Simulation summary

| Crystal | Space group | System | Method | Remark | Result | measured |
|---|---|---|---|---|---|---|
| W<sub>2</sub>IrCo<sub>5</sub> | No. 38 | - | DFT (r2SCAN) | - | D(E) averaged from about 0.2 eV below to about 0.2 eV above E<sub>F</sub> 0.528 states/eV per atom; spin polarisation in the vicinity of the Fermi level 14.71 %; largest atomic spin magnetic moment 1.089 Bohr magnetons | - |
| Pb<sub>2</sub>Al | No. 139 | - | DFT (LDA) | - | D(E) averaged from about 0.2 eV below to about 0.2 eV above E<sub>F</sub> 0.596 states/eV per atom | - |
| ZrTiBr<sub>3</sub>Cl<sub>3</sub> | No. 157 | biaxially strained by +1% in the (0001) plane | PBE+D3(BJ) | - | out-of-plane strain normal to (0001) -0.116 % | - |
| Ba<sub>2</sub>LaNbO<sub>6</sub> | No. 12 | biaxially strained by -1% in the (001) plane | PET-OMAD-S (machine-learned potential) | - | volume 16 Å^3/atom | unstrained Ba2LaNbO6 (C2/m): volume = 15.61 Å³/atom (300 K, diffraction) |
| NbRuRhCo | Pmmm | - | DFT-PBEsol | - | volume 13 Å^3/atom | - |
| InAl<sub>2</sub>NSb<sub>2</sub> | No. 119 | - | DFT (r2SCAN) | - | D(E) averaged from about 0.2 eV below to about 0.2 eV above E<sub>F</sub> 0.304 states/eV per atom | - |
| SnZrO<sub>3</sub> | No. 221 | starting from the Pm-3m structure | DFT-PBEsol | - | volume 14 Å^3/atom | - |
| Ba<sub>4</sub>HfZr<sub>3</sub>O<sub>12</sub> | No. 229 | biaxially strained by -1% in the (001) plane | DFT (LDA) | - | energy relative to the unstrained structure 3.927 meV atom⁻¹; half-trace of the in-plane stress tensor (compression negative) -4.219 GPa | - |
| InAl2As2Sb | Imm2 | - | DFT (LDA) | without LO-TO splitting | highest phonon wavenumber at q = 0 (without LO–TO splitting) 351 cm^-1 | - |
| AuCuSnSb | No. 156 | - | PET-MAD-S 1.6 (machine-learned potential) | without LO-TO splitting | highest phonon wavenumber at q = 0 (without LO–TO splitting) 195 cm^-1 | - |
| HgMgC2O6 | R-3 | - | DFT-PBE | - | volume 11 Å^3/atom | - |
| PbSi<sub>4</sub>C<sub>5</sub> | No. 160 | (0001) plane strained biaxially by -3.6%, remaining dimensions unchanged | PET-OMat-S (machine-learned potential) | without LO-TO splitting | highest phonon wavenumber at q = 0 (without LO–TO splitting) 946 cm^-1 | - |
| Pb2ScTaS6 | Pmma | - | DFT (LDA) | doubtful: it includes the strain energy of another functional's geometry | E<sub>form</sub> -1.0 eV per atom | - |
| NbWS<sub>2</sub>Se<sub>2</sub> | - | freestanding sheet, -0.75% in-plane biaxial strain | DFT (LDA) | - | D(E) averaged from about 0.2 eV below to about 0.2 eV above E<sub>F</sub> 0.532 states/eV per atom | - |
| Sr<sub>2</sub>BiTaO<sub>6</sub> | No. 123 | - | MACE-MPA-0 (machine-learned potential) | - | E<sub>form</sub> -2.5 eV per atom | - |
| Li2BiAsF12 | P-1 | - | SevenNet-l3i5 (machine-learned potential) | - | B<sub>0</sub> 16 GPa | - |
| stishovite (SiO2) | P42/mnm | - | MS2 | doubtful: it includes the strain energy of another functional's geometry | relative energy vs. the P1 polymorph 55.37 meV atom⁻¹ | - |
| Ru<sub>3</sub>Co<sub>4</sub>Ni | No. 38 | - | revPBE | doubtful: it includes the strain energy of another functional's geometry | E<sub>form</sub> 0.1 eV per atom | - |
| W2C | Pbcn | +2.4% uniaxial strain along [001], other dimensions held | DFT-PBEsol | - | mean nearest-neighbour (NN) spacing 2.110 angstrom; shortest W–neighbor distance in the first coordination shell 2.110 angstrom; maximum first-shell bond length around tungsten 2.126 angstrom | - |
| Pt<sub>8</sub>Ge<sub>3</sub>Si<sub>5</sub> | No. 6 | biaxially strained by +0.5% in the (001) plane | PET-MAD-S 1.6 (machine-learned potential) | - | energy relative to the unstrained structure 0.597 meV atom⁻¹; half-trace of the in-plane stress tensor (compression negative) 1.122 GPa | - |
| VNbSe<sub>4</sub> | No. 187 | biaxially strained by -1.6% in the (0001) plane | vdW-DF-cx | - | magnetization M 0.1 μB/atom | - |
| Ta<sub>3</sub>Mo<sub>2</sub>CrN<sub>6</sub> | No. 156 | - | DFT-PBE | - | D(E) averaged from about 0.4 eV below to about 0.4 eV above E<sub>F</sub> 0.437 states/eV per atom | - |
| In<sub>3</sub>PAsSb | No. 156 | - | PET-OMAD-S (machine-learned potential) | - | B<sub>0</sub> 52 GPa | - |
| Ti<sub>3</sub>Ta<sub>2</sub>Al<sub>11</sub> | No. 99 | - | EAM (force field) | - | volume 17 Å^3/atom | - |
| WTaSe4 | P-6m2 | - | rev-vdW-DF2 | - | volume 21 Å^3/atom | - |
| beta-SiC | - | - | hybrid DFT (HSE06) | - | theoretical smallest valence-to-conduction band gap at the same k-point 5.750 eV | smallest direct gap = 6.0 eV (cubic, 300 K) |
| BaSrTi<sub>2</sub>O<sub>6</sub> | No. 225 | uniaxially strained by -0.75% along [111] | DFT-PBEsol | - | theoretical energy gap 1.8 eV | Ba0.5Sr0.5TiO3 (alloy, Pm-3m): optical gap = 3.05 eV (film, spin-coated at 5500 rpm on Si, annealed at 850 C, Tauc plot from reflectance) |
| GaAlSb<sub>2</sub> | No. 156 | - | B3PW91 | - | theoretical energy gap 0.9 eV | - |
| GeSi<sub>3</sub> | No. 156 | - | DFT-PBEsol | - | B<sub>0</sub> 88 GPa | - |
| Ni<sub>2</sub>GeSi | No. 8 | - | PET-OMat-S (machine-learned potential) | - | B<sub>0</sub> 147 GPa | - |
| ZrTaS<sub>2</sub>Te<sub>2</sub> | - | freestanding sheet | DFT-PBEsol | - | mean nearest-neighbour (NN) spacing 2.593 angstrom; z<sub>max</sub> − z<sub>min</sub> of the atomic positions 3.918 angstrom; cell parameter a 3.527 angstrom; lattice parameter b 6.261 angstrom; ⟨d⟩ from the Zr site to its 6 NNs 2.758 angstrom | - |
| EuB2TiO6 | R-3 | - | PBE+U | - | cell parameter a 4.955 angstrom; lattice parameter c 16.39 angstrom | - |